Computed values

We ran HISS on SnGeSi3 (R3m) and found that its theoretical smallest direct gap is 0.571 eV.

We ran r2SCAN+rVV10 on VNi5 (C2/m) (uniaxial [001] strain of +1.5%) and found that its volume is 10.7 Å³ per atom.

We ran PBEsol on CaAl2La (Fm-3m) and found that its bulk modulus is 48 GPa.

When HfCu3S4 (P-43m) is calculated with MACE-MPA-0 (machine-learned potential) (remark: without LO-TO splitting), the highest zone-center phonon is 373 cm⁻¹.

We ran vdW-DF-C09 on BI3 (P63/m) (at 4 GPa) and found that its volume is 29.5 Å³ per atom. Measurements on BI3 (P63/m) at ambient pressure find a volume of 38.48 Å³/atom (diffraction).

When SrYCd4 (I-4m2) is calculated with r2SCAN, the volume is 28.3 Å³ per atom.

When LaY5Al4 (P4/mmm) is calculated with PET-OMat-S (machine-learned potential), the lowest optical phonon at the zone centre (negative if imaginary) is 52.58 cm⁻¹.

When MgZn2SSe2 (I-4m2) (+2% biaxial strain in the (100) plane) is calculated with r2SCAN, the mean lattice thermal conductivity at 300 K is 12.07 W/(m K), the lattice thermal conductivity across the c axis at 300 K is 13.43 W/(m K) and the mean lattice thermal conductivity at 300 K with a single isotope of each element is 12.57 W/(m K).